DFT results

[PET-OMAD-S (machine-learned potential)] monoclinic RbTaO3, +1.2% axial strain in the [010] direction: cell volume per atom = 17 Å3/atom [experiment: unstrained RbTaO3 (C2/m): volume 16.53 Å³/atom (diffraction)]
[RPBE+D3] CeZn5 [P6/mmm], +1.2% biaxial strain in the (11-20) plane (remark: doubtful): D(E) averaged from about 0.2 eV below to about 0.2 eV above E_F = 1.146 states/eV per atom, spin polarisation in the vicinity of the Fermi level = 60.34 %